First-principles data

At the BEEF-vdW level, CoFePdNi in P2/m shows a magnetic moment per atom of 1.4 μ_B/atom. As measured, CoFePdNi (alloy, Fm-3m) has a saturation moment per atom of 1.453 μB (50 K, isothermal magnetization). According to GGA-PBEsol, the eta-Mn3N2 (110) surface in I4/mmm (7.9 Å thick film) (remark: not the ground state) has a magnetic moment per atom of 1.3 μ_B/atom. At the PBEsol+SOC level, the NiPt8 (100) surface in I4/mmm (4.1 Å thick film) (remark: doubtful) shows a magnetic moment per atom of 0.2 μ_B/atom. According to r²SCAN, the AlAg2Co3 (100) surface in C2/m (16.2 Å thick film) (remark: doubtful: the cells may differ in a second way, such as a distortion that only some of them made, so their differences needn't come from the stated change) has a magnetic moment per atom of 0.9 μ_B/atom. According to DFT-LDA, the FeTlBr3 (001) surface in Pnma (7.5 Å thick film) has a magnetic moment per atom of 0.8 μ_B/atom. At the r²SCAN level, the CoMnBaP2 (100) surface in I-4m2 (5.7 Å thick film) (remark: doubtful) shows a magnetic moment per atom of 0.7 μ_B/atom. According to BEEF-vdW, a thin film exposing the (110) face of AlPt2Mn (thickness ≈ 12 Å, In substituted for the outermost Al) has a magnetic moment per atom of 1.1 μ_B/atom. According to HISS, Sn2MnY6 in P-62m has a magnetic moment per atom of 0.0 μ_B/atom. At the r²SCAN level, the VTi2Si2 (100) surface in P4/mbm (12.9 Å thick film) shows a magnetic moment per atom of 0.3 μ_B/atom. According to r²SCAN, elpasolite CrNaK2F6 has a magnetic moment per atom of 0.3 μ_B/atom. At the HSE level, the FeZrSb (11-20) surface in P6_3mc (6.5 Å thick film) shows a magnetic moment per atom of 0.7 μ_B/atom. At the HSE03 level, the Rh5Fe4Mg (110) surface in P4/mmm (8.4 Å thick film) shows a magnetic moment per atom of 1.8 μ_B/atom. According to HSE, the (111) surface of Co in Fm-3m (8.0 Å film) has a magnetic moment per atom of 1.9 μ_B/atom. At the HISS level, the CrRb3H6 (110) surface in Fm-3m (6.2 Å thick film) shows a magnetic moment per atom of 0.3 μ_B/atom. According to TASK, InAu5Mn in P4/mmm has a magnetic moment per atom of 0.7 μ_B/atom. According to r²SCAN, the NiSn2F6 (10-10) surface in P-3 (10.1 Å thick film) has a magnetic moment per atom of 0.2 μ_B/atom. At the HISS level, a thin film exposing the (110) face of FeLiCs2Cl6 (thickness ≈ 14 Å, F substituted for the outermost Cl) shows a magnetic moment per atom of 0.5 μ_B/atom. At the AM05 level, the (100) surface of Mn4RhCo3 in I4/mmm (8.1 Å film) shows a magnetic moment per atom of 2.2 μ_B/atom. At the GGA-PBEsol level, a (110) film of Y8RuCu2 (about 10 Å thick (on the ordered crystal's own axes), with La for the outermost Y) shows a magnetic moment per atom of 0.0 μ_B/atom. According to DFT-LDA, Zr5MnSb2 in I4/mcm has a magnetic moment per atom of 0.1 μ_B/atom. According to r2SCAN+rVV10, the VCsSSe2 (100) surface in P-1 (10.9 Å thick film) has a magnetic moment per atom of 0.2 μ_B/atom. According to GGA-PBEsol, a thin film exposing the (101) face of Zn2RuTi3 (thickness ≈ 9 Å, indexed as {310} in the underlying cubic cell, Nb substituted for the outermost Ti) has a magnetic moment per atom of 0.1 μ_B/atom. According to GGA-PBEsol, the Co4Mn (101) surface in I4/m (8.7 Å thick film) has a magnetic moment per atom of 1.6 μ_B/atom. At the HSE level, FeMnAs in P-62m shows a magnetic moment per atom of 1.9 μ_B/atom.